First-principles data

Within r²SCAN+rVV10, cesium lead niobium chloride (Cs₂PbNb₆Cl₁₈) (R3̄, no. 148) is found to have a bulk modulus K of 27 GPa.
Within G0W0@r²SCAN, SnB₂O₃F₂ (P31m, no. 157) is found to have a computed Eg (G0W0) of 7.27 eV. Measurements on SnB2O3F2 (P31m) find a band gap of 5.1 eV (powder, UV-vis reflectance).
Within r2SCAN, the (130) surface of SrLu2O4 (Cmcm) is found to have a γ_surf of 1.00 J m-2.
Within r²SCANh, sodium copper molybdenum oxide (NaCu₁₅Mo₈O₃₂) (C2, no. 5) is found to have a computed Eg of 2.17 eV.
The (121) face of lanthanum gold nitride (La₃AuN) (Pnma, no. 62) was studied in r2SCAN, where its WF equals 2.33 eV.
barium zirconium niobium oxide (Ba₈ZrNb₁₉O₃₆) (P4/mmm, no. 123) was studied in r2SCAN, where its magnetic moment equals 0.00 μB per atom.
The (101̄4) face of barium ruthenium oxide (Ba₃Ru₂O₉) (R3̄m, no. 166) was studied in r2SCAN, where its γ_surf equals 0.43 J m-2.
Within r²SCAN+rVV10, barium lutetium telluride (BaLu₂Te₄) (Pnma, no. 62) is found to have an E_form of -1.75 eV atom⁻¹.
Within DD-r²SCANH with spin-orbit coupling, BaScF5 (C2/c) is found to have a computed Eg of 11.32 eV.
the Cs-Ag-Bi compound Cs₃Ag₃Bi₂ (R3̄m, no. 166) was studied in r2SCAN, where its bulk modulus K equals 16 GPa.
Within the study of a defect (r²SCAN, against HSE06's band edges), a selenium interstitial (Seᵢ) in anosovite-type Ta₃N₅ is found to have an E_f(defect) at EF = (EV + EC)/2 for the most favorable chemical potentials of 3.53 eV and a ΔEf of the interstitial (EF at mid-gap, μ of the pure element) of 2.86 eV.
tantalum niobium telluride (TaNb₂Te₆) (C2/m, no. 12) was studied in r²SCAN+rVV10, where its bulk modulus K equals 42 GPa.
Within r2SCAN, pyrochlore Dy₂Sn₂O₇ is found to have a mass density of 7.99 g/cm³ and an energy relative to competing phases of -69 meV/atom.
Ag₂CdZn₃Ga₂S₈ (P1, no. 1) was studied in r²SCAN+rVV10, where its largest {hkl} Wulff area fraction equals 23 %.
The (100) face of thallium tantalum selenide (Tl₃TaSe₄) (I4̄3m, no. 217) was studied in r²SCAN+rVV10, where its γ_surf equals 0.30 J m-2.
Within r2SCAN, copper cobalt oxide (CuCo₂O₄) (Imma, no. 74) is found to have an E_form of -1.11 eV atom⁻¹.
The (100) face of Mg-Pd-Ga compound Mg₇Pd₂Ga₂ (C2/m, no. 12) was studied in r2SCAN, where its WF equals 3.75 eV.
the (021) ErSiH surface (Cmcm, no. 63) was studied in r2SCAN, where its WF equals 4.39 eV.
The (010) face of lead titanium oxide (Pb₁₅TiO₁₇) (Pmm2, no. 25) was studied in r2SCAN, where its γ_surf equals 0.49 J m-2.
Within DD-RSH-CAM with spin-orbit coupling, scandium gallium oxide (ScGaO₃) (C2/m, no. 12) is found to have a computed Eg of 6.84 eV.
zirconium vanadium silicide (ZrVSi) (I4/mmm, no. 139) was studied in r2SCAN, where its bulk modulus K equals 143 GPa.
hafnium tantalum nitride (Hf₄TaN₄) (I4/m, no. 87) was studied in PBEsol, where its computed Eg equals 0.00 eV.
Within r2SCAN, In6ReO12 (R-3) (remark: the magnetic order is undecided) is found to have a magnetic moment of 0.05 μB per atom.
The (001) surface of Rh7Bi4S4 (C2/m) was studied in r2SCAN, where its WF equals 4.58 eV.
Within the study of doping limits (r²SCAN+rVV10, against HSE06's band edges), the Sr-Mg-Bi compound Sr₂MgBi₂ (Cmc2₁, no. 36) is found to have an n-type dopability limit below the conduction-band minimum (CBM) of -0.33 eV, a p-type pinning energy relative to the VBM of -0.05 eV and a larger of the doping-limit offsets EC − E_lim(n) and E_lim(p) − EV of -0.05 eV.
The (112) surface of NiZnAl4 (I41/amd) (no spin) was studied in r2SCAN, where its WF equals 4.31 eV.
Ruddlesden–Popper Sr₃Sn₂O₇ (Cmc2₁, no. 36) was studied in r2SCAN, where its magnetic moment equals 0.00 μB per atom.
Heusler Co₂VGa was studied in r2SCAN, where its bulk modulus K equals 212 GPa.
Ba2ZnSb2 (Ibam) was studied in r2SCAN, where its volume per atom equals 36.2 Å³ per atom. Experiment gives it a volume of 35.37 Å³/atom (200 K, diffraction).
beta-LiAsSe₂ was studied in DD-r²SCANH with spin-orbit coupling, where its computed Eg equals 1.10 eV. When it is measured, the band gap is 1.11 eV (powder).
The (0001) face of yttrium rhodium germanide (Y₂Rh₃Ge) (R3̄m, no. 166) was studied in r2SCAN, where its γ_surf equals 1.74 J m-2.
thorium silver zinc silicide (Th₂AgZnSi₂) (P6̄m2, no. 187) was studied in r²SCAN+rVV10, where its magnetic moment equals 0.00 μB per atom.